Mg3N2 (magnesium nitride) (P-3m1, trigonal) by HSE => calculated direct gap Eg,dir 2.835 eV; vs experimental value: Mg3N2 (Ia-3): band gap = 2.8 eV
intermetallic Ru2CoNi2Al3 (R3m, rhombohedral), +1% strain applied along the [1-100] axis by r²SCAN => net spin moment 0.36 Bohr magnetons per atom